Simulation summary

compound  space group  system  measured  method  remark  result
IrSbP  P21/c  -1.5% biaxial strain parallel to (001)  -  r2SCAN  -  calculated bandgap energy 1.0 eV
SiAsS  P-1  -1.2% [100] uniaxial strain  -  PET-MAD-S 1.6+D3(BJ) (machine-learned potential)  -  V/N 23 Å³/atom
K4SiGeP4  I222  -  -  ωB97X  -  calculated E_g (direct) 6.617 eV
InS  Fm-3m  -  InS (Pnnm): formation enthalpy -138.1 kJ/mol, or -0.7157 eV/atom (298.15 K)  r2SCAN+D3(BJ)  -  E_f -0.6 eV atom⁻¹
Ca3GeO  Imma  +1.5% biaxial strain parallel to (001)  unstrained Ca3GeO (Imma): band gap 0.8 eV (powder, diffuse reflectance)  WC  doubtful: the gap is so narrow that the bands may be crossed or inverted  calculated E_g (direct) 0.063 eV
β-cristobalite SiO2  I-42d  -0.8% biaxial strain in the (001) plane  unstrained SiO2 (P3221): volume 12.56 Å³/atom (298 K, diffraction)  BKS (force field)  -  V/N 17 Å³/atom
cubic CaSiO3 perovskite  Pm-3m  -  bulk modulus 236 GPa (cubic perovskite, 300 K, isothermal, compression)  AFQMC  -  bulk modulus B 242 GPa
VNi  P21/m  -0.8% uniaxial strain along [010]  -  HSE06  -  lowest ω_opt(Γ) (< 0 if imaginary) 128.5 cm⁻¹
Mg2Hg4Te3Se3  P1  -  -  PBEsol  -  transverse wave speed c_T in a polycrystalline solid 1.407 km/s; Debye characteristic temperature from elastic data 150.3 K
AgInTe2  R3m  -  AgInTe2 (I-42d): volume 33.02 Å³/atom (diffraction)  PBEsol  -  V/N 33 Å³/atom
Mn4S3Se  Cm  on the lattice of Cd4S3Se  -  TASK  -  magnetic moment per atom 2.5 μ_B/atom
MgPb2Sn2Se5  R3m  -  -  r2SCAN+rVV10+SOC  -  E_f -0.7 eV atom⁻¹